First-principles data

PBEsol predicts that Ba₄AsP (P4/mmm) has a density of states within about 0.2 eV of the Fermi energy of 0.808 states/eV per atom, a VRH shear modulus G of 10.34 GPa, a Hill Young's modulus EH of 27.89 GPa, a single-crystal elastic constant C11 of 44.49 GPa, a single-crystal elastic constant C12 of 30.40 GPa and a single-crystal elastic constant C13 of 17.56 GPa.

PBEsol predicts that Ti₃C (R3̄c) (in the unit cell of Ti₃O) has a density of states within about 0.2 eV of the Fermi energy of 0.782 states/eV per atom.

AM05 gives SrZn (Cmcm) (in the unit cell of SrAl) a density of states within about 0.2 eV of the Fermi energy of 0.930 states/eV per atom and an average band velocity magnitude at EF of 3.675 10⁵ m/s.

PBEsol predicts that W (Im3̄m) (uniaxially strained by +1% along [111]) has a density of states within about 0.2 eV of the Fermi energy of 0.462 states/eV per atom, an average band velocity magnitude at EF of 8.194 10⁵ m/s, a Drude ħω_p (rms average over x, y and z) of 7.759 eV, an ab-plane unscreened plasma frequency of 7.779 eV, a c-axis Drude plasma frequency of 7.719 eV and an orientation-averaged ρλ product of 7.934 10⁻¹⁶ Ω m². Experiment gives W (Im-3m) a product of resistivity and mean free path of 10.1 10⁻¹⁶ Ω m² (film, by Fuchs' model, Fuchs-Sondheimer fit of resistivity against thickness). Experiment gives unstrained W (Im-3m) a plasma energy of 6.2 eV (295 K, Drude fit) and a plasma energy of 7 eV (infrared surface-wave interferometry).

AM05 gives Cd₃SnS₃Se (R3m) a density of states within about 0.2 eV of the Fermi energy of 0.101 states/eV per atom.

rVV10 gives MnPbSeTe (Pmn21) (remark: not the ground state) a density of states within about 0.2 eV of the Fermi energy of 0.120 states/eV per atom, a degree of spin polarisation around EF of 31.11 % and a maximum local spin moment of 4.313 μB.

optPBE-vdW predicts that NbMo5 (Cmmm) has a density of states within about 0.2 eV of the Fermi energy of 0.555 states/eV per atom.

HSE06 predicts that LaPdGa (C2/m) has a density of states within about 0.2 eV of the Fermi energy of 0.509 states/eV per atom.